## Ba5(BO3)3F (Pnma)
RPBE results
length of lattice vector a: 7.869 angstrom
lattice parameter b: 15.326 angstrom
c lattice constant: 10.458 angstrom
experiment: a = 7.608, b = 14.83, c = 10.287 Å (293 K, diffraction, on the paper's own axes)

## helvine (Be3Mn4Si3O12S)
revTPSS results
length of lattice vector a: 8.286 angstrom
experiment: a = 8.29 Å (helvite)

## rhombohedral SbI3
SCAN results
length of lattice vector a: 7.520 angstrom
c lattice constant: 21.250 angstrom
experiment: a = 7.466, c = 20.89 Å (BiI3 type, rhombohedral, hexagonal axes)

## BeI2 (I41/acd)
revTPSS results
remark: it relaxed far from the starting structure
length of lattice vector a: 13.225 angstrom
c lattice constant: 21.229 angstrom
experiment: a = 12.19, c = 21.325 Å (diffraction)

## vysotskite (PdS) (P42/m)
LAK results
length of lattice vector a: 6.620 angstrom
c lattice constant: 6.761 angstrom
experiment: a = 6.44, c = 6.64 Å (PdS type)

## NaCl-type LaN
HSE06+D3 results
length of lattice vector a: 5.229 angstrom
experiment: a = 5.302 Å (NaCl type)

## KSi2P3 (C2/c, no. 15)
HSEsol results
length of lattice vector a: 10.099 angstrom
lattice parameter b: 10.098 angstrom
c lattice constant: 21.007 angstrom
unit cell parameter beta: 96.90 °

## Na3MoO4Cl (P4/nmm, no. 129)
MS2 results
length of lattice vector a: 7.455 angstrom
c lattice constant: 5.301 angstrom
experiment: a = 7.494, c = 5.341 Å (296 K, diffraction)